Calculated properties

crystal & symmetry & case & method & remark & result & lab value \\
\hline
trigonal hafnium molybdenum carbide (HfMoC) & P3m1 & - & DFT (PBE) & without LO-TO splitting & highest Γ-point phonon frequency 610 1/cm & - \\
AuCuSn2 & P-3m1 & (10-10) surface, 11.0 Å film & DFT (PBEsol) & - & electron work function 4.41 eV & - \\
rhombohedral Bi₂Se₃ & - & - & r2SCAN+D3(BJ) & - & computed bandgap energy 0.42 eV & band gap = 0.22 eV (rhombohedral tetradymite, 10 K, luminescence) \\
WS2 & - & neutral W vacancy in a sheet, 36-atom cell & DFT (PBEsol) & - & electron affinity 5.38 eV & - \\
rhombohedral SnSb₂Te₄ & R3̄m & - & rVV10 & - & a-axis lattice constant 4.438 Å; unit-cell edge length c 41.95 Å; density 6.075 g/cm³; mean distance to the closest neighbouring atom 3.123 Å; average interlayer distance d 13.98 Å & a = 4.296, c = 41.546 Å (trigonal, XRD), density = 6.493 g/cm³ (trigonal, calculated from lattice parameters) \\
tetragonal Hf₂CN & P4/mmm & - & DFT (r2SCAN) & - & density of electronic states g(E) within roughly 0.4 eV on either side of the Fermi level 0.198 states/eV per atom & - \\
monoclinic Sn₃Si₂GeO₁₂ & P2 & - & DFT (r2SCAN) & - & mean atomic volume 14.0 Å^3/atom & - \\
monoclinic Ga₄P₂AsSb & Cm & (010)-oriented surface, 8.0 Å film & HSE06@PBE & - & computed bandgap energy 1.57 eV & - \\